Computed values

We ran HSE06 on Eu$_2$BeSiF$_2$ (#160) and found that its mean atomic volume is 19 Å^3/atom. We ran r²SCAN, with faces that a learned potential relaxed and DFT didn't on La$_2$O$_2$Se (#164) and found that its energy of formation of a 5 nm nanocrystal based on surface slabs optimised with an ML potential instead of DFT is -3.253 eV atom⁻¹. We ran r²SCAN+rVV10 on K$_3$Cu$_3$Sb$_2$ (#166) and found that its mean atomic volume is 27 Å^3/atom. We ran PBE on the C15 ZrMo$_2$(110) surface (#227) and found that its specific surface energy is 2.6 J/m^2. When the NV⁻ center in 3C-SiC with one Sn and two Ge cap atoms under (+0.8, −0.4, +0.2)% strain is calculated with PBE (216 sites), the ZFS parameter D is 872.7 MHz and the E is 87.7 MHz. We ran r²SCAN+rVV10 on NaCl-type TlI and found that its mean atomic volume is 42 Å^3/atom. Experiment gives TlI (Pm-3m) a volume of 36.99 Å³/atom (diffraction). When the (0001) surface of Hf2TiSeS5 (R-3m) is calculated with r2SCAN, the specific surface energy is 0.0 J/m^2. We ran r2SCAN on cubic ScF$_3$ and found that its mean atomic volume is 16 Å^3/atom. Measurements on ScF3 (Pm-3m) find a volume of 16.15 Å³/atom (300 K, diffraction). We ran r2SCAN on CaMg$_2$N$_2$ (#164) and found that its mass density is 2.97 g/cm^3 and its cohesive energy per atom is 4.00 eV atom⁻¹. We ran r²SCAN+rVV10 on rhombohedral perovskite CsGeCl$_3$ and found that its formation enthalpy is -1.6 eV atom⁻¹. We ran r²SCAN+rVV10 on Ga$_2$SnS$_5$ (#44) and found that its mass density is 3.77 g/cm^3, its formation energy with respect to competing phases is 49 meV atom⁻¹ and its cohesive energy per atom is 3.77 eV atom⁻¹. We ran r2SCAN on Sr$_2$AgO$_2$Cl (#166) and found that its bulk modulus K is 55 GPa. We ran r2SCAN on CsInF$_4$ (#63) and found that its mean atomic volume is 20 Å^3/atom. We ran r2SCAN on the LiPN$_2$(100) surface (#33) and found that its specific surface energy is 2.1 J/m^2. We ran HSE06 on Na2PbZnO4 (I-4) and found that its calculated min. direct gap is 2.04 eV. We ran r²SCAN+rVV10 on CaPt$_3$O$_4$ (#223) and found that its mass density is 11.83 g/cm^3, its formation energy with respect to competing phases is 29 meV atom⁻¹, its cohesive energy per atom is 5.27 eV atom⁻¹ and its D(E$_F$) is 0.12 per eV per atom. When Rh$_5$VTe$_2$S$_2$ (#99) is calculated with r²SCAN+rVV10, the formation enthalpy is -0.3 eV atom⁻¹. We ran r²SCAN+U on NaVTeO$_6$ (#146) and found that its mean atomic volume is 11 Å^3/atom. We ran r²SCAN+rVV10 on the Cd$_2$Br$_3$(0001) surface (#164) (remark: perhaps lowered by a distortion) and found that its specific surface energy is 0.1 J/m^2. We ran r2SCAN on KCdAs (P4/nmm) and found that its formation enthalpy is -0.6 eV atom⁻¹. When Ba$_3$Lu$_2$O$_5$Se (#123) is calculated with r2SCAN, the donor level depth E$_C$ − E$_D$ (hydrogenic model) is 6.41 meV, the orbit radius of a donor electron in the hydrogenic model is 23.6 Å and the static dielectric constant for point-charge screening is 47.6. We ran r2SCAN on CaCuSi (#194) and found that its mass density is 3.63 g/cm^3, its formation energy with respect to competing phases is 12 meV atom⁻¹, its cohesive energy per atom is 3.97 eV atom⁻¹ and its D(E$_F$) is 0.62 per eV per atom. When the Co$_5$Ir$_3$P$_4$(001) surface (#111) is calculated with PET-MAD (on structures that it relaxed, not DFT), the energy barrier for dissociating gaseous N$_2$ on the surface from a machine learning force field (MLFF), with structures optimised by the same model is 2.11 eV and the MLIP activation barrier E$_a$ for dissociation of adsorbed N$_2$ at MLIP-optimized geometries is 2.91 eV. When Tl$_2$PtSe$_4$ (#87) is calculated with vdW-DF-cx, the mean atomic volume is 29 Å^3/atom.